Formula  Space group  System  Method  Remark  Result  experiment
Ag7AsS6  P2_13  -  MS2  -  lattice constant a 10.432 Å  a = 10.475 Å (diffraction)
Os  P63/mmc  -  DFT-r2SCAN  -  energy required to separate the solid into free neutral atoms 8.12 eV per atom  cohesive energy 787 kJ/mol (enthalpy of atomization at 298 K)
lanthanum oxytelluride  I4/mmm  -  rVV10  -  atomic volume 22.9 Å3/atom  volume 22.13 Å³/atom (diffraction)
antifluorite diberyllium boride  -  -  HSE06+D3  -  compression modulus 160 GPa  bulk modulus 126 GPa (ceramic, ultrasonic velocity)
AlB2-type TaB2  P6/mmm  -  DFT-PBEsol  -  isotropic shear modulus 211 GPa; E_iso 520 GPa; ν_iso 0.229; elastic tensor component C11 626 GPa; elastic tensor component C12 147 GPa; elastic tensor component C13 216 GPa  shear modulus 228 GPa (powder), Young's modulus 478 GPa (ceramic, 298 K, extrapolated to zero porosity)
cubic perovskite calcium titanate  -  -  B3LYP  -  atomic volume 11.6 Å3/atom  CaTiO3 (Pnma): volume 11.18 Å³/atom (298 K, diffraction)
wolframite-type MnMoO4  P2/c  -  r²SCANh  -  spin magnetic moment of Mn 4.09 μ_B  -
Ga4SnSe7  Pc  structure from r2SCAN with the rVV10 vdW correction  HSE06 with spin-orbit coupling  -  calculated smallest direct band-gap energy E_g,dir 2.62 eV  band gap 2.55 eV (monoclinic, single crystal)
cubic calcium fluoride  -  -  r²SCAN0  -  lattice constant a 5.419 Å  a = 5.464 Å (cubic)
Pb3Bi(PO4)3  Cc  -  PBE+D3  -  lattice constant a 10.448 Å; lattice parameter b 14.744 Å; c 9.040 Å; unit cell parameter beta 125.22 °  -
orthorhombic CuFe2S3  -  -  DFT-PBEsol  it relaxed far from the starting structure  spin magnetic moment of Fe 0.99 μ_B  ordered moment 3.2 μB (orthorhombic cubanite, single crystal, for Fe, neutron diffraction)
zircon-type erbium orthovanadate  -  -  HSEsol  -  isotropic shear modulus 59.4 GPa; E_iso 158 GPa; ν_iso 0.332; elastic tensor component C11 285 GPa; elastic tensor component C12 56.9 GPa; elastic tensor component C13 97.4 GPa  C11 256.6 GPa (Brillouin scattering), C12 53 GPa (Brillouin scattering), C13 79 GPa (Brillouin scattering)